At the SCAN+rVV10 level, RbBaSrO6I (R3) shows a theoretical minimum direct band gap of 2.699 eV.
At the HSE06 level, InGa3P3As (Amm2) (+1% uniaxial strain along [001], other dimensions held) shows a theoretical minimum direct band gap of 1.629 eV, a strain energy E_s of 0.853 meV atom⁻¹ and a uniaxial stress σ (positive in tension) of 1.219 GPa.
At the HSE06+D3 level, Cd2Al2S2Se3 (P-3m1) shows a theoretical minimum direct band gap of 1.616 eV.
According to HSE12s, ordered Zn0.25Hg0.75Te (R3m) (keeping the ZnCd3Te4 lattice) has a theoretical minimum direct band gap of 0.386 eV.
At the LDA level, ordered Sn0.25Si0.75 (Pmmn) (uniaxial strain ε = -4.5% along [010]) (remark: doubtful: the gap is so narrow that the bands may be crossed or inverted) shows a theoretical minimum direct band gap of 0.110 eV.
At the HSE06 level, CsRbCaCl4 (I4mm) (-1.2% (001) biaxial strain) shows a theoretical minimum direct band gap of 6.475 eV.
According to DSH, BaIn2O4 (Fd-3m) (P = 4.5 GPa) has a theoretical minimum direct band gap of 4.643 eV. Experimentally, BaIn2O4 (monoclinic, P21/c) at ambient pressure has a band gap of 2.8 eV (powder, diffuse reflectance).
At the LDA (VWN) level, chalcopyrite magnesium silicon arsenide (+5.4% shear deformation between [001] and [100]) shows a theoretical minimum direct band gap of 0.997 eV. Measurements on unstrained MgSiAs2 (I-42d) find an optical gap of 1.83 eV (at an unstated temperature).
According to HSEsol, ordered AlSb0.6As0.4 (Cm) has a theoretical minimum direct band gap of 1.950 eV.
At the HSE06 level, Ba2CaSbBr2Cl (P4/mmm) shows a theoretical minimum direct band gap of 1.699 eV, a directionally averaged hole effective mass (harmonic mean) of 0.319 m0, a polycrystalline shear modulus in the Voigt-Reuss-Hill approximation of 15.48 GPa, a Young's modulus E in the Hill approximation of 38.69 GPa, an elastic stiffness constant C11 of 55.99 GPa and an elastic stiffness constant C12 of 6.86 GPa.
According to HSE06+D3(BJ), N2S3O2 (C2/c) (P = 8 GPa) has a theoretical minimum direct band gap of 1.767 eV.
According to HSE06, Au3TaSe4 (P-43m) has a theoretical minimum direct band gap of 1.889 eV, a directionally averaged hole effective mass (harmonic mean) of 0.439 m0, a polycrystalline shear modulus in the Voigt-Reuss-Hill approximation of 16.80 GPa, a Young's modulus E in the Hill approximation of 42.72 GPa, an elastic stiffness constant C11 of 61.55 GPa and an elastic stiffness constant C12 of 15.95 GPa.
According to DSH, BaZrN2 (I-42d) has a theoretical minimum direct band gap of 3.362 eV. When BaZrN2 (P4/nmm) is measured, the smallest direct gap is 1.99 eV (298 K, diffuse reflectance).
At the r2SCAN+rVV10 level, LaLuNb2O8 (Cm) shows a theoretical minimum direct band gap of 3.486 eV.
At the HSE06 level, 2H-MoTe2 (P63/mmc) shows a theoretical minimum direct band gap of 1.422 eV. As measured, it has a smallest direct gap of 1.06 eV (roughly, as the A exciton's energy, at an unstated temperature, by spectroscopic ellipsometry, on exfoliated multilayer flakes).
According to SOGGA11-X, LiBaAs (P63/mmc) has a theoretical minimum direct band gap of 3.014 eV.
According to DD-r2SCANH, CaLa2SnO6 (R3) has a theoretical minimum direct band gap of 6.919 eV.
According to HSE06, In4GaPAs4 (R3m) (+4.5% biaxial strain in the (0001) plane, other dimensions held) has a theoretical minimum direct band gap of 0.241 eV.
According to HSE06, Hg2Cd2Se3Te (Pm) has a theoretical minimum direct band gap of 0.275 eV.
According to HSE12s+SOC, RbTlSe (R3m) has a theoretical minimum direct band gap of 1.873 eV, a directionally averaged hole effective mass (harmonic mean) of 0.763 m0, a polycrystalline shear modulus in the Voigt-Reuss-Hill approximation of 6.91 GPa, a Young's modulus E in the Hill approximation of 17.91 GPa, an elastic stiffness constant C11 of 21.50 GPa and an elastic stiffness constant C12 of 8.82 GPa.
According to HSE06, indium orthovanadate-V (-0.75% (100) biaxial strain) has a theoretical minimum direct band gap of 3.089 eV.
At the OFR2 level, ScGa2AlN4 (P3m1) (-4.5% (0001) biaxial strain) shows a theoretical minimum direct band gap of 2.600 eV.
According to HSE06, Lu2ZnTiO6 (R-3) (keeping the La2ZnTiO6 lattice) has a theoretical minimum direct band gap of 4.906 eV.
According to SOGGA, BeZn2S2Se (I-4m2) has a theoretical minimum direct band gap of 2.354 eV.